First-principles data

Within PBE, rock-salt InAs [Fm-3m] is found to have a volume of 23.8 Å³ per atom. In experiments on InAs (F-43m), the volume is 27.79 Å³/atom (diffraction).

Within PBE, a sheet of GaOCl is found to have an ionization potential of 8.16 eV.

Within PBE, Ge3C [Cm] is found to have a bulk modulus of 82 GPa.

Within r2SCAN, InGaSe2 [I222] is found to have a calculated smallest direct gap of 0.283 eV.

RhNiGa9 [Pc] was studied in PBE, where its volume equals 16.5 Å³ per atom.

Within PBEsol, Ta3Nb3C2N4 [P-3m1] is found to have a lattice constant a of 3.114 Å, a lattice constant c of 15.27 Å, a density of 11.67 g/cm³ and a mean distance to the nearest neighbour of 2.180 Å.

Mo2ZrN3 [P-6m2] was studied in PET-MAD-S 1.6 (machine-learned potential), where its energy of formation equals -0.80 eV per atom.

Cd2HfSnO6 [R3] was studied in r2SCAN, where its energy of formation equals -2.20 eV per atom.